formula; space group; case; theory; atomic volume [Å³ per atom]; experiment
BaNi2P2; #139; biaxial ε∥ = -2%, (001) plane; PET-OMat-S (machine-learned potential); 18.3; -
alpha-H2LiN; #82; biaxial ε∥ = -1.5%, (110) plane; GGA-PBEsol; 7.5; unstrained H2LiN (I-4): volume 8.13 Å³/atom (diffraction)
α-cristobalite O2Si; -; -; PET-OMat-S+D3(BJ) (machine-learned potential); 13.9; volume 14.11 Å³/atom (10 K, diffraction)
Co6MoTa; #123; -; GGA-PBE; 11.8; -
GaAlP2; R3m; -4.5% biaxial strain in the (0001) plane; GGA-PBEsol; 19.5; -
ordered Hf0.25Zr0.75O2; #12; -; SevenNet-l3i5 (machine-learned potential); 11.3; -
AsFeMn; #189; -; PET-OMat-S (machine-learned potential); 13.1; volume 13.38 Å³/atom (diffraction)
GeHfO8SiZr; #82; -; PET-MAD-S 1.6+D3(BJ) (machine-learned potential); 10.0; -
FePd3; #139; -; MEAM (force field); 14.2; -
zinc blende AlP; #216; -; GGA-PBEsol; 20.4; -
BaPbZr2O6; P4/mmm; -; GGA-PBEsol; 14.5; -
La2NP; R-3m; -4.5% biaxial strain in the (0001) plane; PET-MAD-S 1.6 (machine-learned potential); 20.9; -
Cr4Mo3N8Zr; #8; under uniaxial strain of -3.6% in the [010] direction; PET-OMat-S (machine-learned potential); 9.3; -
GeNi2Pt2Si3; #6; biaxial ε∥ = +0.8%, (001) plane; SevenNet-0 (machine-learned potential); 14.3; -
Ba2O6PbZr; #123; -; PET-OMat-S+D3(BJ) (machine-learned potential); 15.5; -
CdIn2O6Si; #187; -; r2SCAN+rVV10; 12.5; -
ordered Ge0.2Sn0.8C; #160; -; rev-vdW-DF2; 17.0; -
CaLiPb; #187; -; PET-OMat-S (machine-learned potential); 26.3; volume 25.73 Å³/atom (293 K, diffraction)
Y2GeSnO7; Cm; -0.75% biaxial strain in the (010) plane; GGA-PBE; 15.2; -
CuZr; #221; biaxial ε∥ = +2%, (111) plane; PET-OMat-S (machine-learned potential); 17.8; -
ordered IrGe0.125Si0.875; #8; -; MACE-MPA-0 (machine-learned potential); 14.6; -
ordered Rb0.5K0.5Cl; #123; under uniaxial strain of +1% in the [100] direction; PW91; 35.5; -
C2HfSi; #186; biaxial ε∥ = +1%, (0001) plane; LDA; 12.9; -
Mo2W; #69; biaxial ε∥ = -2%, (100) plane; CHGNet 0.3.0 (machine-learned potential); 15.9; -